Formula & Space group & Case & lab value & Theory & Remark & IP [eV] \\
\hline
MgZn₄S₅ & - & (11-20) thin film, approximately 8 Å thick, indexed in the unit cell of the ordered structure & - & GGA-PBE & - & 6.17 \\
Ga₂AlNP₂ & #44 & (100)-oriented surface, t_film = 3.6 Å & - & HSE06@PBE & - & 5.72 \\
SnSi₅ & #156 & (11-20)-oriented surface, H-terminated 6.0 Å slab & - & r²SCAN & - & 4.97 \\
skippenite (Bi2Se2Te) & R-3m & sheet, 3 layers & - & DFT-LDA & - & 5.60 \\
Ge₂TeSe & - & ultrathin sheet & - & GGA-PBE & - & 4.36 \\
Pb₅Se₄Te & #12 & (110)-oriented surface, t_film = 8.2 Å & - & HSE & - & 4.94 \\
chalcopyrite silver thiogallate & #122 & (110)-oriented surface, t_film = 10.0 Å & - & r²SCAN & - & 6.17 \\
Bi₃SbTe₆ & #8 & ultrathin sheet, number of layers: 1 & - & PBE0@PBE & - & 5.79 \\
gallium(III) phosphide (GaP) & - & (110)-oriented surface, t_film = 9.7 Å & ionisation energy 5.95 eV ((110) face) & HSE06@PBE & - & 5.77 \\
2H-WSSe & - & ultrathin sheet, number of layers: 1 & - & PBE+D3(BJ) & doubtful & 5.73 \\
Ge₄P₂BrCl & - & ultrathin sheet & - & r²SCAN & doubtful & 5.53 \\
InGaSeTe & #160 & ultrathin sheet, 2L & - & SCAN & doubtful & 4.88 \\